Simulation summary

## (0 1 0)-oriented PtSn4 surface (space group Ccce, #68), terminated by 2 Sn, with Pt beneath
r²SCAN results
work function: 4.2 eV
observed: PtSn4 (orthorhombic PtSn4, Ccce): work function 4.7 eV (film, (010) face, photoemission secondary electron cut-off)

## (10-11)-oriented IrF3 surface (space group R-3c, #167), terminated by a half-occupied layer of Ir, with F beneath
r²SCAN results
work function: 7.1 eV

## Ca2PdAuAs2 (space group P-6m2), (10-10) surface, ending in half a plane of Ca over AuAs
r²SCAN results
work function: 2.7 eV

## (1 0 1)-oriented La14MgIn surface (space group P4/mmm, #123), La7In-terminated, with La7Mg beneath
r²SCAN results
work function: 3.1 eV

## (1 0 1)-oriented TaVW surface (space group Imma, #74), Ta-terminated, with V beneath
r²SCAN results
work function: 4.1 eV

## DyMn6Sn6 (space group P6/mmm), (0001) surface, ending in Sn over 3 Mn
r²SCAN results
work function: 4.8 eV

## (10-11)-oriented α-WC surface, W-terminated, with C beneath
r²SCAN results
work function: 4.1 eV
observed: WC (P-6m2): work function 3.6 eV (298 K)

## (1 0 1)-oriented Sr2NiPt3Al4 surface (space group P-4m2, #115), terminated by a half-occupied layer of Sr, with PtAl beneath
r²SCAN results
work function: 2.6 eV

## (10-10)-oriented SrAl2Ge2 surface (space group P-3m1, #164), terminated by a half-occupied layer of Sr, with AlGe beneath
r²SCAN results
work function: 2.4 eV

## Cu2CdSnSeS3 (space group Cm), (010) surface, ending in half a plane of CuS over CuS
r²SCAN results
work function: 5.6 eV

## Sr2PtIn2 (space group C2/m), (20-1) surface, ending in Sr over Sr and In
r²SCAN results
work function: 2.5 eV

## La3In5 (space group Cmcm), (001) surface, ending in LaIn3 over In
r²SCAN results
work function: 3.6 eV

## (1 1 1)-oriented Cu7Al surface (space group Fm-3m, #225), Cu3Al-terminated, with 4 Cu beneath
r²SCAN results
work function: 4.8 eV

## (0 0 1)-oriented ThCo2Sn2 surface (space group P4/nmm, #129), terminated by a half-occupied layer of Sn, with Co beneath
r²SCAN results
work function: 4.3 eV

## (1 0 0)-oriented TbIr4B4 surface (space group P42/n, #86), terminated by a half-occupied layer of Tb, with Ir beneath
r²SCAN results
work function: 3.8 eV

## (1 0 0)-oriented HoCu4Ag surface (space group F-43m, #216), Ag-terminated, with 2 Cu beneath
r²SCAN results
work function: 4.3 eV

## Sr2Bi (space group I4/mmm), (103) surface, ending in Sr over Sr and Bi
r2SCAN+rVV10 results
work function: 2.7 eV

## (0 0 1)-oriented YPdSi surface (space group Pmmn, #59), Pd-terminated, with Si beneath
r²SCAN results
work function: 3.8 eV

## (2 0 -1)-oriented FeNi3 surface (space group C2/m, #12), terminated by a half-occupied layer of Fe, with Ni beneath
r²SCAN results
work function: 4.3 eV

## (1 0 1)-oriented La4Sn2O surface (space group I4/mmm, #139), LaO-terminated, with La beneath
r²SCAN results
work function: 2.1 eV

## (2 1 1)-oriented Ir3Sn7 surface (space group Im-3m, #229), terminated by 4 Sn, with 2 Sn beneath
r²SCAN results
work function: 4.4 eV

## Sr5InGe2 (space group I4/mcm), (101) surface, ending in half a plane of Sr over half a plane of In, half a plane of Sr and Ge
r²SCAN results
work function: 2.8 eV

## (1 1 0)-oriented AlTa3N4 surface (space group Pm-3m, #221), terminated by a half-occupied layer of Ta2N2, with AlTaN2 beneath
r²SCAN results
work function: 3.7 eV

## (0 1 0)-oriented Ho3FeB7 surface (space group Cmcm, #63), terminated by 2 B, with 2 Ho beneath
r²SCAN results
work function: 3.6 eV